First-principles data

We ran GGA-PBE on C15 LuRh<sub>2</sub> (space group Fd-3m, cubic) and found that its V/N is 17 Å3/atom. Experiment gives it a volume of 16.58 Å³/atom (diffraction).
We ran AM05 on zinc-blende BP (space group F-43m, cubic) and found that its unit cell dimension a is 4.519 angstrom. In experiments on it, a = 4.538 Å.
We ran r2SCANh on rock-salt BaS (space group Fm-3m) and found that its static dielectric constant is 13. When it is measured, the static permittivity is 11.3.
We ran CAM-B3LYP on Ba<sub>2</sub>YGaTe<sub>5</sub> (space group Cmc2<sub>1</sub>, orthorhombic) (using the r2SCAN-rVV10 relaxed structure) and found that its calculated E<sub>g</sub>^dir is 3.42 eV. Experiment gives it a band gap of 1.08 eV (powder, diffuse reflectance).
We ran PBE+D3 on perovskite KCuF3 (space group I4/mcm) (remark: the highest polar mode's) and found that its long-wavelength transverse optical (TO) phonon frequency is 459 cm-1.
When kagome metal CsTi<sub>3</sub>Bi<sub>5</sub> is calculated with rVV10, the incompressibility is 31 GPa.
When Ba<sub>4</sub>Ge<sub>3</sub>S<sub>9</sub>Cl<sub>2</sub> (space group P6<sub>3</sub>, hexagonal) is calculated with GGA-PBEsol, the V/N is 27 Å3/atom. When it is measured, the volume is 27.96 Å³/atom (293 K, diffraction).
When bismuthinite (Bi2S3) (space group Pnma) is calculated with r²SCAN, the V/N is 26 Å3/atom. In experiments on it, the volume is 25.35 Å³/atom (diffraction).
We ran GGA-PBE on orthorhombic PbCl<sub>2</sub> and found that its heat of formation is -1.2 eV/atom. As measured, PbCl2 (Pnma) has a formation enthalpy of -359.5 kJ/mol (at 298 K).
We ran DD-r2SCANH with spin-orbit coupling on tetragonal perovskite BaTiO<sub>3</sub> (at the r²SCAN equilibrium geometry) and found that its calculated energy band gap is 3.8 eV. As measured, it has a band gap of 3.3 eV (tetragonal).
We ran revTPSS on alpha-ZrPt and found that its unit cell dimension a is 3.386 angstrom, its cell length b is 10.327 angstrom and its cell length c is 4.302 angstrom.
When spinel CdCr<sub>2</sub>Se<sub>4</sub> is calculated with r²SCAN, the V/N is 23 Å3/atom. Measurements on CdCr2Se4 (Fd-3m) find a volume of 22.07 Å³/atom (diffraction).
When luberoite (Pt<sub>5</sub>Se<sub>4</sub>) is calculated with r²SCAN, the unit cell dimension a is 6.616 angstrom, the cell length b is 4.650 angstrom, the cell length c is 11.206 angstrom and the crystallographic angle β is 101.53 degrees. Experiment gives it a = 6.577, b = 4.61, c = 11.122 Å (X-ray diffraction, on the paper's own axes).
When CoTa2O6 (space group P42/mnm) is calculated with GGA-PBE, the high-frequency dielectric constant ε<sub>∞</sub> is 6.76.
When KLuW2O8 (space group C2/c) is calculated with r2SCAN+rVV10, the heat of formation is -2.8 eV/atom.
We ran r2SCAN+D4 on Cs<sub>2</sub>HgCl<sub>4</sub> (space group Pnma, orthorhombic) and found that its unit cell dimension a is 9.912 angstrom, its cell length b is 7.504 angstrom and its cell length c is 13.446 angstrom. In the lab, it shows a = 9.814, b = 7.602, c = 13.42 Å (295 K, diffraction, on the paper's own axes).